DFT results

RbY2TlS4 [P-6m2] by DD-r2SCANH -> theoretical E<sub>g</sub>^dir 4.265 eV
Ta<sub>6</sub>CN<sub>5</sub> [P-6m2] by GGA-PBEsol -> incompressibility 352 GPa
K<sub>2</sub>TeBr<sub>3</sub>Cl<sub>3</sub> [Cm] by r²SCAN (remark: doubtful) -> average electron effective mass 0.73 m_e
GeNH<sub>6</sub>F [R3m] by HSE06+D3 -> theoretical E<sub>g</sub>^dir 6.484 eV
MgGeS<sub>2</sub> [P6<sub>3</sub>mc] by r2SCAN+rVV10 (remark: without LO-TO splitting) -> highest optical phonon frequency at Γ 391 cm^-1
CaVMnP2 [I-4m2] by HSE06 (remark: doubtful) -> theoretical energy gap 0.00 eV
Ag<sub>2</sub>TaAsO<sub>6</sub> [P-1], in the unit cell of Ag<sub>2</sub>VAsO<sub>6</sub> by GGA-PBEsol -> wavenumber of the lowest-lying optical phonon at the Brillouin zone centre (negative if imaginary) 26.92 cm^-1, ε<sub>∞</sub> (isotropic average) 4.825, directionally averaged long-wavelength refractive index 2.197
Mg3Cu3S4Te2 [P3m1], at 1 GPa by GGA-PBEsol (remark: without LO-TO splitting) -> highest optical phonon frequency at Γ 410 cm^-1
PNO<sub>2</sub>F<sub>6</sub> [C2/m] by r2SCAN+D3(BJ) -> theoretical energy gap 4.14 eV
Sn<sub>3</sub>MgSSe<sub>3</sub> [R3m], in the unit cell of Sn<sub>3</sub>CdSSe<sub>3</sub> by HSE06 -> theoretical E<sub>g</sub>^dir 0.824 eV
Pt [Fm-3m], uniaxially strained by +3% along [111] by HSE06 -> theoretical energy gap 0.00 eV [experiment: unstrained Pt (Fm-3m): band gap 0 eV (a metal, no gap)]
RbLiZnF<sub>6</sub> [P312], uniaxially strained by +1.5% along [0001] by LAK (remark: doubtful: the average over energy may be far from the value at the Fermi level itself, and can even change the other way) -> density of states within about 0.2 eV of the Fermi energy 1.130 states/eV per atom
Zn3Sn3SbP5 [Cm] by HISS -> theoretical energy gap 0.00 eV
SiC [I2<sub>1</sub>2<sub>1</sub>2<sub>1</sub>] by PET-OMAD-S (machine-learned potential) -> volume per atom 10.9 Å^3/atom [experiment: SiC (R3m): volume 10.33 Å³/atom (diffraction)]
AuTaF6 [P42/mcm] by HISS+SOC -> theoretical E<sub>g</sub>^dir 4.073 eV
Ti2NbSi2 [P4/mbm], -1.5% uniaxial strain along [110] by r²SCAN -> wavenumber of the lowest-lying optical phonon at the Brillouin zone centre (negative if imaginary) 121.2 cm^-1
BeMgCd<sub>2</sub>Te<sub>4</sub> [P-42m], +1.6% equibiaxial strain in (001), other strain components zero by GGA-PBEsol -> strain energy 4.556 meV atom⁻¹, average in-plane stress (tensile positive) 1.446 GPa
HfTaNi4Si4 [Cmmm] by GGA-PBEsol -> volume per atom 12.9 Å^3/atom
Cs<sub>3</sub>AgF<sub>6</sub> [P-1], at 4 GPa by GGA-PBEsol (remark: doubtful: the cells may be in different spin or electronic states, so their differences needn't come from the stated change) -> theoretical E<sub>g</sub>^dir 0.346 eV
Hf<sub>3</sub>ZrPd<sub>2</sub> [P4mm] by HSE06 -> density of states within about 0.4 eV of the Fermi energy 0.545 states/eV per atom
Zn<sub>2</sub>PSe<sub>4</sub> [I-42m] by SevenNet-l3i5 (machine-learned potential) -> volume per atom 24.6 Å^3/atom
Ga<sub>2</sub>AlB<sub>3</sub>N<sub>2</sub>P<sub>4</sub> [Cm], (001)-plane biaxial strain: +1.5% by r²SCAN -> volume per atom 13.4 Å^3/atom
H<sub>4</sub>MgCdO<sub>4</sub> [P1] by r2SCAN+D3(BJ)-ATM (remark: doubtful) -> hole effective mass (harmonic mean over directions) 1.250 m_e
HfGa<sub>2</sub>Al<sub>3</sub> [P-4m2] by HSE06 -> theoretical energy gap 0.00 eV